Computed values

Crystal  Space group  System  Theory  Calculated smallest valence-to-conduction band gap at the same k-point [eV]  measured
cubic CsRbPtCl6  F-43m, cubic  at 4.5 GPa  HSE06@PBE  2.931  -
monoclinic silver carbonate  -  [010] axis strained uniaxially by -0.8%  rVV10  1.168  -
wurtzite boron nitride  -  +3% (0001) biaxial strain  LDA  7.806  BN (hexagonal (h-BN), P63/mmc): smallest direct gap = 6.45 eV (film, doped, 300 K, photocurrent excitation spectroscopy)
monoclinic ZrO2  P21/c  -  AM05  3.660  smallest direct gap = 5.3 eV (monoclinic, electron energy loss spectroscopy)
SrPbTi2O6  P4/mmm  +0.5% biaxial strain in the (001) plane  r2SCAN  2.418  -
trigonal InGa3Te4  P3m1, trigonal  -  r2SCAN+D3(BJ)  0.867  -
tetragonal TaSbO5  I4mm, tetragonal  -  HSE06@PBE  3.821  -
tetragonal KLaSn2O6  P4/mmm, tetragonal  at 10 GPa  PBE0@PBE  5.218  -
NiAs-type MgTe  P63/mmc  +1% biaxial strain in the (10-10) plane  HSE06@PBE  2.832  unstrained MgTe (F-43m): band gap = 3.6 eV
rock-salt silver chloride  Fm-3m, cubic  +0.8% (111) biaxial strain  GW (G0W0 from PBE)  4.743  unstrained AgCl (Fm-3m): smallest direct gap = 5.15 eV
tetragonal BaCaTi2O6  P4/mmm, tetragonal  +1% (001) biaxial strain  HSE06+D3(BJ)  3.531  -
monoclinic GeSiO4  P2_1/c, monoclinic  [010] axis strained uniaxially by +1%  HSE06@PBE  4.932  -
trigonal K2Sb2TiS6  P-3, trigonal  -  HSEsol  1.394  -
trigonal SrAlGeH  P3m1, trigonal  -  HSE06@PBE  1.718  -
alpha-NaAlO2  R-3m  -0.5% uniaxial strain along [1-100]  PBE0@PBE  7.189  -
wurtzite GaAs  P63mc  -  HSE06  1.424  GaAs (cubic, F-43m): band gap = 1.35 eV
TaO2F  P4/mmm  -  GW (G0W0 from PBE)  4.074  TaO2F (Pm-3m): optical gap = 4.1 eV (powder, diffuse reflectance)
trigonal GaAlAs2  P3m1, trigonal  -  HSE06  1.578  -
tetragonal WMoO6  P4mm, tetragonal  +1.5% biaxial strain parallel to (001), zero out-of-plane strain  HSE06@PBE  1.750  -
monoclinic MgPbGe2N4  Cm, monoclinic  at 5 GPa  PBE+D3  1.327  -
tetragonal Ba2TiSnO6  P4/mmm, tetragonal  at 16 GPa  PW91  3.259  -
tetragonal InAlSb2  P-4m2, tetragonal  -  HSE06  1.178  -
GeSc4Te7  P-3m1  -1.6% biaxial strain in the (0001) plane  rev-vdW-DF2  0.999  -
Bi2GaSbTe6  -  sheet, on the lattice of Bi2InSbTe6  HSE03  1.072  -
rhombohedral cadmium metastannate  -  -  r2SCAN  1.896  band gap = 3.07 eV (ilmenite)
InGa2AlO6  R3  -  rSCAN  3.133  -
MgGaAlO4  Imma  -1.5% biaxial strain in the (001) plane  HSE06@PBE  5.879  -
SnSi2O6  C222  +3% biaxial strain in the (100) plane, other dimensions held  r2SCAN  3.377  -
orthorhombic BaHfTi2O7  Imma, orthorhombic  -  r2SCAN  2.993  -
WO2  P63/mmc  -  rev-vdW-DF2  1.523  -
trigonal In2AlN3  P3m1, trigonal  +1% (10-10) biaxial strain  WC  0.182  -
B2 thallium bromide  -  -  B3LYP  2.794  smallest direct gap = 3.05 eV (optical)